Calculated properties

According to PBE, TaNbC (space group P3m1, No. 156) (+1.5% uniaxial deformation along [0001]) has an atomic volume of 14.2 Å³ per atom. According to HSE06@PBE, Ga3SeS2 (space group C2/m, No. 12) ((010) in-plane biaxial strain of +1.6%, no out-of-plane cell relaxation) has a computed band gap of 1.94 eV. According to PET-MAD-S 1.6 (machine-learned potential), TaNbN2 (space group P-6m2, No. 187) (under biaxial strain of +3% in the (11-20) plane) has an atomic volume of 11.1 Å³ per atom. According to PBEsol, NbSnS2 (space group P63/mmc, No. 194) (under 6 GPa) has a computed band gap of 0.00 eV. At the LDA level, CSi2 (space group I4/mmm, No. 139) shows a near-Fermi-level density of states (DOS, window half-width ≈ 0.2 eV) of 0.492 states/eV per atom. According to PBE, rock-salt aluminum antimonide (space group Fm-3m, No. 225) has a near-Fermi-level density of states (DOS, window half-width ≈ 0.4 eV) of 0.511 states/eV per atom. According to PBE+D2, AsScSeTe2 (space group R3m) (remark: doubtful: it includes the strain energy of another functional's geometry) has a formation energy from the elements of -0.70 eV atom⁻¹. At the r2SCAN+rVV10 level, Cd3MnTe4 (space group Pmm2, No. 25) (under biaxial strain of +1.5% in the (001) plane) shows a me* of 0.14 m_e. At the PBE+SOC level, SrScCu10 (space group P6/mmm, No. 191) (under 4 GPa) shows a near-Fermi-level density of states (DOS, window half-width ≈ 0.4 eV) of 0.491 states/eV per atom. According to PET-OMat-S (machine-learned potential), YScInN3 (space group Imm2, No. 44) has a lowest zone-centre optic mode frequency (negative when imaginary) of 116.0 1/cm. At the r2SCAN level, ilmenite-type manganese metagermanate (uniaxial [0001] strain of -3.6%, laterally clamped) shows a nearest-neighbor distance averaged over all atoms of 1.903 angstrom, a min. O–1NN distance of 1.864 angstrom and a distance from oxygen to the furthest atom in its first coordination sphere of 2.058 angstrom. According to PBE, GeSi3O8 (space group Immm, No. 71) has a computed direct band gap of 3.873 eV. According to PBE0@PBE, Mg2Ga2O5 (space group P21/m, No. 11) has a computed direct band gap of 5.004 eV. According to HSE06@PBE, NaLiNb2O6 (space group R3, No. 146) has a computed direct band gap of 5.167 eV. Experiment gives Mo (Im-3m) a band gap of 0 eV (a metal, no gap). According to vdW-DF-cx, molybdenum (space group Im-3m, No. 229) has a computed band gap of 0.00 eV. According to PBE, rock-salt scandium phosphide has a DOS at EF of 0.127 states/eV per atom, a Voigt–Reuss–Hill shear modulus of 63.73 GPa, an aggregate Young's modulus Y (VRH) of 157.0 GPa, a c11 of 219.1 GPa, a c12 of 36.96 GPa and a c44 of 50.02 GPa.